Simulation summary

Compound & Symmetry & Case & Theory & Remark & Result & measured \\
\hline
Heusler MnCo2Sb & Fm-3m & - & r2SCAN & doubtful & electronic density of states near the Fermi level (within about 0.2 eV) 0.191 states/eV per atom; spin polarisation near the Fermi level 99.95 % & - \\
K2HgO2 & No. 139 & -1% uniaxial strain parallel to [110] & HSE06@PBE & - & computed band gap 3.6 eV & - \\
aluminum monophosphide & No. 205 & with the lattice vectors of AlAs & PBE & - & computed smallest direct gap 0.802 eV & unstrained AlP (F-43m): smallest direct gap = 3.62 eV \\
rubidium fluoride & No. 225 & - & LDA & - & εs 6 & static permittivity = 5.99 (4.2 K) \\